Computed values

Within r2SCAN+D3(BJ), At1 Bi1 S1 [P21/m] is found to have a lattice parameter a of 7.088 Å, a b-axis lattice constant of 4.202 Å, a lattice constant c of 7.381 Å, a ρ of 6.851 g/cm³, a mean distance to the closest neighbouring atom of 2.877 Å and an interaxial angle β in the conventional cell of 95.89 degrees.
Within r2SCAN, Al2 Se1 Te3 Zn1 [P1] (-0.75% uniaxial strain along [001]) is found to have a lattice parameter a of 5.949 Å, a b-axis lattice constant of 5.950 Å, a lattice constant c of 7.089 Å, a ρ of 4.715 g/cm³, a mean distance to the closest neighbouring atom of 2.520 Å and a minimum first-shell distance around Te of 2.619 Å.
Within r2SCAN, beta-silver aluminate (+3% uniaxial strain along [001]) is found to have a lattice parameter a of 5.346 Å, a b-axis lattice constant of 6.872 Å, a lattice constant c of 5.580 Å, a ρ of 5.405 g/cm³, a mean distance to the closest neighbouring atom of 1.912 Å and a minimum first-shell distance around O of 1.763 Å. Experimentally, AgAlO2 (Pna21) has a = 5.431, b = 6.98, c = 5.375 Å (diffraction, on the paper's own axes).
Within r2SCAN+D3(BJ), orthorhombic silicon disulfide (-2.25% uniaxial strain along [010]) is found to have a lattice parameter a of 5.584 Å, a b-axis lattice constant of 9.364 Å, a lattice constant c of 5.518 Å, a ρ of 2.123 g/cm³, a mean distance to the closest neighbouring atom of 2.129 Å and a minimum first-shell distance around S of 2.129 Å. Measurements on SiS2 (Ibam) find a = 5.564 Å (structure determination, on the paper's own axes). Measurements on unstrained SiS2 (Ibam) find a density of 2020 kg/m³ (298 K).